Computed values

* ZrAu2Zn in Fm-3m, cubic: HSE06 V/N 17.9 A^3/atom
* BeOsSn in I4mm, tetragonal: LAK V/N 14.7 A^3/atom
* YbMg2Sb2 in P-3m1, trigonal: PBEsol V/N 27.1 A^3/atom [measured: volume = 28.24 Å³/atom (diffraction)]
* ordered In0.5Ga0.5Sb in Pmc2_1, orthorhombic: r²SCAN V/N 31.9 A^3/atom
* In2Al2SbAs3 in Cm, monoclinic: vdW-DF-cx V/N 27.1 A^3/atom
* chalcopyrite Ga0.5Al0.5N, biaxial ε∥ = -1.5%, (001) plane: PET-OMat-S (machine-learned potential) V/N 11.0 A^3/atom
* TaAu2Cu in P4/mmm, tetragonal: PBEsol V/N 15.6 A^3/atom
* CdAlBiS in R3m: r²SCAN V/N 28.6 A^3/atom